Simulation summary

B3LYP predicts that ordered CuMg$_{0.125}$Zn$_{1.875}$AlS$_{4}$ (I$\bar{4}$, No. 82) has a ΔE$_{f}$ of -1.09 eV per atom.
r2SCAN+rVV10 gives Ca$_{2}$CuGa (Pmc2$_{1}$, No. 26) a V/N of 24.9 A^3/atom.
HSE06 gives O3-NaScO$_{2}$ (R$\bar{3}$m, No. 166) a calculated lowest direct bandgap of 6.55 eV.
r2SCAN gives the anti-NiAs-type rhodium monoboride(10$\bar{1}$2) surface (remark: on (10−12), nearest to B and Rh) an activation barrier E$_{a}$ for H$_{2}$O(ads) dissociation calculated with the r2SCAN functional of 0.54 eV, an E$_{FS}$(H$_{2}$O dissociation, adjacent fragments, r²SCAN) of -1.08 eV and a r2SCAN TS energy for H$_{2}$O dissociation relative to the gas-phase molecule and clean surface of -0.025 eV.
r2SCAN gives Lu11Y12HfO26(O2)11 (P1) a G of 65 GPa and a tensile modulus of 172 GPa.
r2SCAN gives the MgPdCd(10$\bar{1}$2) surface (P6$_{3}$/mmc, No. 194) (remark: perhaps lowered by a distortion) a surface energy per unit area of 1.02 J m⁻².
an optimally tuned hybrid (PBE-based) gives Sr2ZnN2 (I4/mmm) a tuned short-range Hartree–Fock exchange fraction of 15.0 % and a Wannier spread Ω of the orbital used for tuning of 2.25 Å².
r2SCAN+rVV10 predicts that CuHg$_{2}$InSe$_{4}$ (I$\bar{4}$2m, No. 121) has a bulk modulus K of 58 GPa.
r2SCAN gives the Ba$_{12}$MgAu$_{7}$(01$\bar{1}$2) surface (R$\bar{3}$, No. 148) a workfunction of 2.24 eV.
PBEsol predicts that inverse Heusler Fe$_{2}$CoSi has a max. atomic moment of 2.59 μ_B, a J$_{s}$ of 1.34 T, an abs((N_↑ − N_↓)/(N_↑ + N_↓)) at E$_{F}$ of 62 % and a min(E$_{non}$-FM) − E$_{FM}$ of 120 meV per magnetic atom. In experiments on it, the saturation moment per atom is 1.3 μB (polycrystal, 1.8 K, SQUID magnetometry).
GW (G₀W₀@r2SCAN) gives TlAc3O6 (Cmc21) a calculated E$_{gap}$ of 3.37 eV.
r2SCAN gives the orthorhombic inverse perovskite Ca$_{3}$GeO(001) surface (Pnma, No. 62) an ionization potential of 1.94 eV.
r2SCAN predicts that La$_{3}$Nb$_{2}$N$_{6}$ (I4/mmm, No. 139) has a ΔE$_{f}$ of -1.56 eV per atom.
r2SCAN+rVV10 predicts that KNaTiO$_{3}$ (C2/c, No. 15) has a bulk modulus K of 71 GPa.
r2SCAN gives Nd2OsSi2 (C2/m) a bulk modulus K of 90 GPa.
r2SCAN predicts that Ta3Be2 (P4/mbm) has a crystal elongation from the Wulff construction of 1.01, an equilibrium crystal shape (ECS) flatness of 1, a surface area fraction of the dominant form on the equilibrium crystal shape of 22 %, a surface energy weighted by Wulff facet area fractions of 3.00 J m⁻², an E$_{f}$ of a 5 nm nanoparticle of 0.122 eV per atom and a degree of sphericity of the equilibrium crystal habit of 0.97.
r2SCAN predicts that Co$_{4}$AlGe$_{3}$ (R3, No. 146) has a ΔE$_{f}$ of -0.16 eV per atom.
r2SCAN gives CuFeIrS$_{4}$ (Imma, No. 74) a G of 46 GPa and a tensile modulus of 122 GPa.
r2SCAN gives the (411) surface of NdMg12 (I4/mmm) a surface energy per unit area of 0.90 J m⁻².
r2SCAN+rVV10 gives alpha-SnO (P4/nmm) a V/N of 17.2 A^3/atom. Experimentally, it has a volume of 17.48 Å³/atom (diffraction).
r2SCAN predicts that LaY$_{15}$Au$_{16}$ (Fm$\bar{3}$m, No. 225) has a ρ of 10.30 g cm⁻³, an E$_{compound}$ − E$_{competing}$ phases of 45 meV per atom, an atomisation energy per atom of 4.67 eV per atom and a DOS(E$_{F}$) of 0.49 per eV per atom.
r2SCAN gives RbNi$_{5}$Sb$_{3}$ (Cmcm, No. 63) a crystal elongation from the Wulff construction of 1.29, an equilibrium crystal shape (ECS) flatness of 1, a surface area fraction of the dominant form on the equilibrium crystal shape of 19 %, a surface energy weighted by Wulff facet area fractions of 0.816 J m⁻², an E$_{f}$ of a 5 nm nanoparticle of -0.052 eV per atom and a degree of sphericity of the equilibrium crystal habit of 0.95.
r2SCAN gives the C40 chromium disilicide(10$\bar{1}$1) surface (P6$_{2}$22, No. 180) (no spin) (remark: may be polar) a surface energy per unit area of 2.34 J m⁻².
HSE06 gives Mn$_{3}$CrSe$_{6}$ (R$\bar{3}$, No. 148) a calculated E$_{gap}$ of 0.00 eV.
HSE06 predicts that MnSbS$_{3}$ (C2/m, No. 12) has a calculated E$_{gap}$ of 0.82 eV.
r2SCAN gives the (310) surface of MgZrO3 (I4/mcm) (remark: perhaps lowered by a distortion) a surface energy per unit area of 0.13 J m⁻².
r2SCAN predicts that Sc$_{2}$AlB$_{2}$ (Cmmm, No. 65) has a bulk modulus K of 128 GPa.
r2SCAN gives Zr$_{4}$CoCu (P4/mcc, No. 124) (remark: the magnetic order is undecided) a max. atomic moment of 0.20 μ_B, a J$_{s}$ of 0.00 T, an abs((N_↑ − N_↓)/(N_↑ + N_↓)) at E$_{F}$ of 0.00 % and a min(E$_{non}$-FM) − E$_{FM}$ of 0.0 meV per magnetic atom.
HSE06+D3 predicts that tetragonal Li₂HgSnTe₄ (#121) has a ΔE$_{f}$ of -0.55 eV per atom.
r2SCAN predicts that RhIr$_{2}$ (Immm, No. 71) has a net spin moment of 0.00 Bohr magnetons per atom.
r2SCAN predicts that the point defect V$_\text{O}^{×}$ in Cu$_{2}$Ta$_{4}$O$_{11}$ (C2/c, No. 15) has a change in total supercell magnetisation on introducing a vacancy of 0.00 μ_B.
r2SCAN predicts that the Hf$_{2}$CS MAX phase(0001) surface (remark: on (0001), O next to Hf, H to Hf and S) has an activation barrier E$_{a}$ for H$_{2}$O(ads) dissociation calculated with the r2SCAN functional of 0.55 eV and a r2SCAN TS energy for H$_{2}$O dissociation relative to the gas-phase molecule and clean surface of -0.939 eV.